Q: What does optB88-vdW give for NiPbCl6 (R-3)?
A: The theoretical E$_{gap}$ is 0.26 eV.

Q: What does PBEsol0 give for Zr$_{2}$Hf$_{2}$PtSe$_{10}$ (P3m1) (remark: doubtful: the step to a band edge, which was taken from another method's bands, may not hold here)?
A: The theoretical E$_{gap}$ is 1.28 eV.

Q: What does HSE03 give for Pt5Si3 (Pbam)?
A: The theoretical E$_{gap}$ is 0.00 eV.

Task: estimate the HISS result for Pt$_{7}$Co (Fm-3m) (fixed Ru$_{7}$Co cell).
Answer: theoretical E$_{gap}$ 0.00 eV

Task: estimate the r2SCAN meta-GGA result for Li$_{2}$MgCdAs$_{2}$ (P-4m2).
Answer: theoretical E$_{gap}$ 1.31 eV

Task: estimate the HSE06 hybrid DFT result for LuNiO3 (Pnma) (+4.5% shear strain between [010] and [100]).
Answer: theoretical E$_{gap}$ 0.00 eV

Q: What does GGA-PBEsol give for MgCdHg$_{2}$Se$_{4}$ (P-1) (+2.4% biaxial strain in (010), no Poisson relaxation)?
A: The theoretical E$_{gap}$ is 1.16 eV.

Task: estimate the r2SCAN meta-GGA result for Sc$_{2}$Ni$_{2}$S$_{7}$ (Fd-3m).
Answer: theoretical E$_{gap}$ 0.00 eV

Q: What does HSE06 hybrid DFT give for P2-sodium cobalt oxide ([1-100], [0001] shear strain component = +4.5%) (remark: doubtful: two programs disagree under PBEsol)?
A: The theoretical E$_{gap}$ is 4.04 eV.

Q: What does HSE06 hybrid DFT give for Be2Cd3SSe4 (I-4m2) (+1.5% biaxial strain in the (001) plane)?
A: The theoretical E$_{gap}$ is 2.05 eV.

Q: What does HSE06 hybrid DFT give for CaVF$_{5}$ (Immm) (remark: not the ground state)?
A: The theoretical E$_{gap}$ is 3.53 eV.

Q: What does HSE06+D3(BJ) give for TaMo3S8 (Imm2)?
A: The theoretical E$_{gap}$ is 0.00 eV.

Q: What does B1WC give for SnSeTe (I2$_{1}$2$_{1}$2$_{1}$)?
A: The theoretical E$_{gap}$ is 1.94 eV.

Q: What does MGGAC give for MnCu$_{5}$Sb (P4/mmm)?
A: The theoretical E$_{gap}$ is 0.00 eV.

Task: estimate the WC result for CdMoF6 (R-3) (+0.8% biaxial strain in the (0001) plane).
Answer: theoretical E$_{gap}$ 0.00 eV

In the lab, unstrained SiC (4H, P63mc) shows a band gap of 3.23 eV (indirect).
Task: estimate the evGW0@r2SCAN result for SiC (silicon carbide) (P3m1) ((11-20) plane strained biaxially by -2%).
Answer: theoretical E$_{gap}$ 2.51 eV

Task: estimate the HSE06 hybrid DFT result for Mo$_{3}$Se$_{2}$S$_{2}$Te$_{2}$ (Cm) (at 4.5 GPa).
Answer: theoretical E$_{gap}$ 0.88 eV

Q: What does PBE0-1/3+SOC give for Pb$_{2}$CdS$_{3}$ (I4/mmm)?
A: The theoretical E$_{gap}$ is 1.75 eV.

Q: What does HISS give for C$_{8}$H$_{10}$N$_{2}$ (P2$_{1}$/c) (at 8 GPa)?
A: The theoretical E$_{gap}$ is 7.45 eV.

Task: estimate the HSE06 hybrid DFT result for Sc$_{6}$Bi$_{2}$SbTe$_{3}$ (C2/m).
Answer: theoretical E$_{gap}$ 0.00 eV

Task: estimate the GGA-PBEsol result for Ta$_{4}$V$_{3}$CrFe$_{4}$ (P2/m).
Answer: theoretical E$_{gap}$ 0.00 eV

Experimentally, C24H12 (P21/c) has an optical gap of 2.8 eV (film, 100 nm, electron energy-loss spectroscopy).
Q: What does HISS give for C$_{24}$H$_{12}$ (coronene) (P2$_{1}$/c)?
A: The theoretical E$_{gap}$ is 3.16 eV.

Q: What does GW (G0W0 from HSE06) give for ordered GeS$_{0.5}$Se$_{1.5}$ (Cm)?
A: The theoretical E$_{gap}$ is 3.00 eV.

In the lab, S (Fddd) at ambient pressure shows a band gap of 2.5 eV.
Q: What does DSH give for rhombohedral sulfur (R-3) (at 8 GPa)?
A: The theoretical E$_{gap}$ is 2.65 eV.